First-principles data

Calculations on UCoAl4 in P-62m (+2% uniaxial strain along [0001]) with PBEsol yield an a-axis lattice constant of 8.993 Å, a c lattice constant of 4.141 Å, a density of 6.953 g/cc, a mean nearest-neighbour (NN) spacing of 2.546 Å, a minimum first-shell distance around Co of 2.323 Å and a maximum first-shell Co–neighbour separation r_max of 2.724 Å. Experiment gives unstrained UCoAl4 (P-62m) a = 9.161, c = 4.114 Å (293 K, diffraction).

With r2SCAN, we obtain for a sheet of WSeTe a calculated E_g of 0.00 eV.

Calculations on AlSiO3 in P-31m (+0.5% biaxial strain in the (0001) plane) with r2SCAN0 yield a calculated smallest direct gap of 8.330 eV.

With BEEF-vdW, we obtain for tetragonal Cr₅Cu in P4/mmm, tetragonal a formation energy per atom of 0.23 eV atom⁻¹.

With rev-vdW-DF2, we obtain for hexagonal AsSeBr in P6₃mc, hexagonal a formation energy per atom of -0.41 eV atom⁻¹.

With MACE-MPA-0 (machine-learned potential), we obtain for hexagonal chromium mononitride in P6̄m2, hexagonal a structural energy difference relative to the P63/mmc form of 17.46 meV per atom.

Calculations on rhombohedral Ir₄Sb₄TeS₃ in R3, rhombohedral (on the lattice of Ir4Bi4TeS3) with PBEsol yield a calculated smallest direct gap of 1.188 eV.

With vdW-DF2, we obtain for trigonal IrTeBr in P3m1, trigonal (remark: without LO-TO splitting) a highest optical phonon frequency at Γ of 201 1/cm.

With PET-OMat-S (machine-learned potential), we obtain for orthorhombic Sc₅SbBi₄ in Immm, orthorhombic a lowest zone-center optical phonon frequency (negative if imaginary) of 39.60 1/cm.

Calculations on cubic WCo₄Cu in F4̄3m, cubic with EAM (force field) yield a Voigt–Reuss–Hill shear modulus of 71.42 GPa, a Young's modulus E in the Hill approximation of 189.1 GPa, a second-order elastic constant C11 of 253.1 GPa, a second-order elastic constant C12 of 142.4 GPa, a second-order elastic constant C44 of 84.72 GPa and a ν (Hill average) of 0.324.

Calculations on tetragonal gadolinium oxide chloride in P4/nmm, tetragonal with PBEsol yield a net magnetization of 2.33 μ_B/atom.

With BEEF-vdW, we obtain for CoIr3Ge2 in P-6m2 (on the lattice of PtIr3Ge2) a near-Fermi-level density of states (DOS, window half-width ≈ 0.2 eV) of 0.715 states/eV per atom.

Calculations on orthorhombic ScWFe in Imma, orthorhombic with PBEsol+DMFT yield a largest lasting magnetic moment of any d shell in the paramagnetic regime of 0.459 μ_B, a largest instantaneous d-shell moment m_inst of 1.842 μ_B and a m*/m_band of 1.433.

Calculations on tetragonal Ti₂MoSn in P4₂/mmc, tetragonal with HSE06 yield a calculated E_g of 0.00 eV.

Calculations on trigonal InScAl₂N₄ in P3m1, trigonal with PBEsol yield a second-order elastic constant C13 of 116.0 GPa, a second-order elastic constant C33 of 262.1 GPa, a second-order elastic constant C44 of 48.11 GPa, a ν (Hill average) of 0.330, an aggregate compressional wave velocity V_P of 7.493 km s⁻¹ and a speed of sound (shear waves, polycrystal) of 3.772 km s⁻¹.

Calculations on tetragonal Nd₂NiO₄ in I4/mmm, tetragonal with SevenNet-0 (machine-learned potential) yield an average volume per atom of 13.8 Å³ per atom. As measured, it has a volume of 12.96 Å³/atom (diffraction).